First-principles data

[PBEsol] ε1-Cu₃Ge in Pmmn, +2.4% uniaxial strain along [010]: DOS near EF (about ±0.2 eV) = 0.270 states/eV per atom, E_strain = 1.948 meV atom⁻¹, applied uniaxial stress (σ > 0 for tension) = 2.331 GPa
[HLE17] monoclinic barium lanthanum oxide Ba₂La₂O₅ in P2₁/c (remark: doubtful): hole effective mass mh* harmonically averaged over directions = 4.222 mₑ
[PET-OMat-S (machine-learned potential)] cubic chromium germanide Cr₃Ge in Fm3̄m: formation energy = 0.0 eV/atom
[r2SCAN+D4] La3Mg4Lu in P4/mmm, +0.75% biaxial strain in the (001) plane: mean atomic volume = 30 A^3/atom
[SCAN+rVV10] ScNbO4 in I41/a: energy difference ΔE with respect to the P4̄m2 phase = -107.6 meV atom⁻¹
[PET-OMAD-S (machine-learned potential)] rhombohedral Be1 Cd3 S2 Se2 in R3m: bulk modulus = 59 GPa
[BEEF-vdW] Hg2MgTe3 in P-3m1: DOS near EF (about ±0.2 eV) = 0.652 states/eV per atom
[MS-B86bl] tetragonal uranium rhodium germanide URh₂Ge₂ in P4/nmm (remark: not the ground state; doubtful: it includes the strain energy of another functional's geometry): formation energy = -0.5 eV/atom
[PBEsol] rhombohedral barium vanadium chloride BaVCl₆ in R3̄, spins parallel: unit-cell parameter a = 8.999 angstrom, lattice constant c = 8.019 angstrom, crystallographic density Dx = 3.552 g/cm³, average nearest-neighbor distance = 2.409 angstrom
[SevenNet-0 (machine-learned potential)] tetragonal Cl5 F1 K2 Tc1 in I4mm (remark: without LO-TO splitting): ω_max(Γ) = 485 1/cm
[GW (G0W0@PBE)] delafossite AgScO₂: theoretical smallest direct gap = 4.071 eV
[r2SCAN] rhombohedral Ni₂AuSn₄ intermetallic in R3̄m, at 2.5 GPa: unit-cell parameter a = 4.206 angstrom, lattice constant c = 26.42 angstrom, crystallographic density Dx = 9.710 g/cm³, average nearest-neighbor distance = 2.620 angstrom, ⟨d⟩ from the Ni site to its 8 NNs = 2.639 angstrom; vs experiment: Ni2AuSn4 (R-3m) at ambient pressure: a = 4.226 Å (diffraction)
[B3PW91] hexagonal barium copper silver antimonide Ba₂CuAgSb₂ in P6̄m2: theoretical energy band gap = 0.9 eV
[HSE06] tetragonal In1 Sb2 Sn1 in P4/mmm, -3% biaxial strain in the (001) plane, other dimensions held (remark: doubtful): E_strain = 29.47 meV atom⁻¹
[PBEsol] ErIrSi3 in I4mm, +0.8% uniaxial strain along [001]: net spin moment = 0.5 μB/atom
[LDA+U+SOC] orthorhombic Br1 O2 U1 in Cmcm: net spin moment = 0.0 μB/atom
[HSE06] trigonal C4 Mo1 Si2 Ti1 in P3m1: mean atomic volume = 12 A^3/atom
[rev-vdW-DF2] trigonal Pt3 S4 Se6 Ta2 in P3m1: formation energy = -0.6 eV/atom
[PBEsol] Te2SeSO8 in Cm, -2.4% uniaxial strain along [100]: E_strain = 2.660 meV atom⁻¹, applied uniaxial stress (σ > 0 for tension) = -2.046 GPa
[PBEsol] tetragonal sodium magnesium antimonide NaMgSb in P4/nmm, +1% uniaxial strain along [110] (remark: doubtful): static dielectric constant ε0 = 18
[PET-OMat-S (machine-learned potential)] Zr4TaGe3 in I4/mcm: bulk modulus = 131 GPa
[rev-vdW-DF2] trigonal Hf2 S1 Se5 Sn1 in P3m1, -1% biaxial strain in the (0001) plane: mean atomic volume = 25 A^3/atom
[HSE06] hexagonal barium cobalt silicide BaCo₂Si in P6₃/mmc, -1.2% biaxial strain in the (0001) plane: net spin moment = 0.8 μB/atom
[SevenNet-0 (machine-learned potential)] monoclinic Fe₄PtNi₃ intermetallic in C2/m: bulk modulus = 145 GPa
[PET-OMat-S (machine-learned potential)] monoclinic calcium copper germanide Ca₂CuGe₂ in C2/m: mean atomic volume = 22 A^3/atom
[r2SCAN] trigonal tantalum titanium oxide TaTi₂O₆ in P3̄1m, P-31m order with 67% unlike pairs: unit-cell parameter a = 4.990 angstrom, lattice constant c = 4.462 angstrom, crystallographic density Dx = 6.431 g/cm³, average nearest-neighbor distance = 1.994 angstrom
[r2SCAN] Al2PSb in P3m1, on the lattice of Ga2PSb: bulk modulus = 72 GPa
[MS2] MgCu2SiSSe3 in Cm, -0.8% biaxial strain in the (001) plane: hole effective mass mh* harmonically averaged over directions = 0.541 mₑ
[TASK] rhombohedral B1 In1 N2 in R3m: electron effective mass = 0.22 mₑ
[r2SCAN] cubic LiScPdNi intermetallic in F4̄3m: formation energy = -0.4 eV/atom
[OFR2] tetragonal manganese aluminum silicide Mn₅AlSi₄ in P4/mmm (remark: doubtful): spin polarisation in the vicinity of the Fermi level = -18.62 %
[PET-OMat-S (machine-learned potential)] monoclinic Sr₂Ca₃Ir₂ intermetallic in C2/m (remark: without LO-TO splitting): ω_max(Γ) = 219 1/cm